| compound | space group | method | remark | atomic volume [A^3/atom] | lab value |
|---|---|---|---|---|---|
| tetragonal ordered Mo$_{0.5}$W$_{2.5}$Si | P-4m2, no. 115 | DFT (r2SCAN) | - | 14.8 | - |
| Zr2Fe8SiGe3 | Amm2 | DFT-PBEsol | - | 12.8 | - |
| triclinic Al$_{7}$P$_{4}$Sb$_{2}$As | P1, no. 1 | PET-MAD-S 1.6 (machine-learned potential) | - | 23.2 | - |
| orthorhombic Zn$_{2}$HgS$_{2}$Te | Imm2, no. 44 | DFT-PBEsol | - | 23.6 | - |
| orthorhombic MnLa$_{2}$KO$_{5}$ | Immm, no. 71 | DFT (r2SCAN) | - | 15.3 | - |
| TiMo2S3Se3 | Cm | r2SCAN+D3(BJ) | - | 19.4 | - |
| orthorhombic SnAu$_{5}$As$_{2}$ | Immm, no. 71 | PET-MAD-S 1.6 (machine-learned potential) | - | 20.0 | - |
| tetragonal AlAg$_{2}$ | P4/nmm, no. 129 | DFT-PBEsol | - | 16.4 | - |
| monoclinic Ni$_{2}$FeB$_{2}$ | C2/m, no. 12 | MACE-MPA-0 (machine-learned potential) | doubtful: it relaxed to a cell whose proportions differ from the given one's by over 8% | 8.8 | - |
| orthorhombic HgAgNb$_{3}$ | Fmm2, no. 42 | r2SCAN+SOC | - | 18.3 | - |
| Ru3PtNi2 | Pmma | PET-OMat-S (machine-learned potential) | - | 13.2 | - |
| tetragonal SrB$_{2}$C$_{2}$ | P4/mbm, no. 127 | PET-OMat-S (machine-learned potential) | - | 12.0 | - |
| tetragonal ordered Ca$_{3}$Ga$_{0.5}$Al$_{0.5}$ | I4/mmm, no. 139 | MACE-MPA-0 (machine-learned potential) | - | 33.4 | - |
| triclinic In$_{6}$CN$_{2}$ | P-1, no. 2 | DFT-PBEsol | - | 17.0 | - |
| monoclinic ordered In$_{0.4}$Al$_{0.6}$N | C2, no. 5 | DFT (r2SCAN) | - | 12.2 | - |
| TiNb2Mo5 | I4/mmm | MACE-MPA-0 (machine-learned potential) | - | 16.4 | - |
| tetragonal ordered ZnSn$_{0.5}$Ge$_{0.5}$As$_{2}$ | I-4, no. 82 | DFT (r2SCAN) | - | 23.9 | - |
| orthorhombic SnBa$_{2}$O$_{4}$ | Ama2, no. 40 | SevenNet-0 (machine-learned potential) | - | 20.4 | SnBa2O4 (I4/mmm): volume 16.17 Å³/atom (diffraction) |
| PdNiAgIn2 | P3m1 | PET-OMat-S (machine-learned potential) | - | 18.7 | - |
| monoclinic Zn$_{2}$Cd$_{3}$MgTe$_{6}$ | Cm, no. 8 | PET-OMat-S (machine-learned potential) | - | 33.7 | - |
| orthorhombic ordered Zr$_{0.5}$Ti$_{0.5}$PtSi | Pmc2$_{1}$, no. 26 | DFT (r2SCAN) | - | 15.6 | - |
| orthorhombic BeLi$_{2}$Ge | Imm2, no. 44 | optB88-vdW | - | 12.5 | - |
| hexagonal GaIrSc | P-62m, no. 189 | DFT-PBEsol | - | 16.6 | - |
| monoclinic Ta$_{2}$AuAgS$_{6}$ | C2/m, no. 12 | DFT-PBEsol | - | 17.9 | - |
| monoclinic NiSiO$_{3}$ | C2/c, no. 15 | PET-OMat-S (machine-learned potential) | - | 11.1 | - |
| cubic Al$_{4}$PtCo$_{3}$ | Im-3m, no. 229 | EAM (force field) | - | 13.3 | - |
| LaSb2O4Cl | P4/mmm | DFT (r2SCAN) | - | 16.6 | - |
| monoclinic Al$_{6}$Ni$_{2}$Au$_{3}$PtZr$_{4}$Hf$_{2}$ | Cm, no. 8 | HSEsol | - | 17.0 | - |
| monoclinic Al$_{3}$GaIn$_{3}$N$_{7}$ | Cm, no. 8 | DFT-PBEsol | - | 12.6 | - |
| tetragonal Cu$_{4}$PbBaO$_{4}$ | I-4m2, no. 119 | DFT-PBEsol | - | 15.4 | - |
| monoclinic Sn$_{2}$Co$_{3}$Sc$_{2}$ | Cm, no. 8 | PET-OMat-S (machine-learned potential) | - | 16.7 | - |
| monoclinic ZrSrAs$_{2}$O$_{8}$ | C2/m, no. 12 | hybrid DFT (HSE06) | - | 15.2 | - |